Calculations on KBaScCl6 [P-31c] with r2SCAN yield a r2SCAN gap without SOC of 4.45 eV.

With r2SCAN, we obtain for C14H20N2O [No. 2] a r2SCAN gap without SOC of 4.13 eV.

Calculations on Sr2PtO4 [Cmce] with r2SCAN yield a r2SCAN gap without SOC of 0.48 eV.

Calculations on C6H4CdN4S2 [P21/m] with r2SCAN yield a r2SCAN gap without SOC of 2.76 eV.

Calculations on ZrNb3O6 [R-3] with r2SCAN yield a r2SCAN gap without SOC of 1.22 eV.

Calculations on strontium zirconium trioxide [No. 148] with r2SCAN yield a r2SCAN gap without SOC of 5.37 eV.

With r2SCAN, we obtain for Sr2ZnZrSe5 [Cmc21] a r2SCAN gap without SOC of 0.80 eV.

Calculations on antiperovskite Mg3SbN with r2SCAN yield a r2SCAN gap without SOC of 1.22 eV. As measured, Mg3SbN (Pm-3m) has a smallest direct gap of 1.3 eV (film, 295 K, optical absorption onset).

With r2SCAN, we obtain for K2RbSbF6 [No. 146] a r2SCAN gap without SOC of 5.04 eV.

With r2SCAN, we obtain for Cs4Cd2PbSn [Amm2] a r2SCAN gap without SOC of 0.45 eV.

Calculations on ScTaCo2Bi2 [Pmn21] with r2SCAN yield a r2SCAN gap without SOC of 0.89 eV.

Calculations on C11H12N2OS [No. 2] with r2SCAN yield a r2SCAN gap without SOC of 3.49 eV.

With r2SCAN, we obtain for PdLiIO6 [No. 163] a r2SCAN gap without SOC of 2.06 eV.

Calculations on AgNb(PO4)2 [C2/m] with r2SCAN yield a r2SCAN gap without SOC of 1.89 eV.

With r2SCAN, we obtain for FrHPO3F [No. 2] a r2SCAN gap without SOC of 5.70 eV.

Calculations on SnHg2F8 [No. 12] with r2SCAN yield a r2SCAN gap without SOC of 2.11 eV.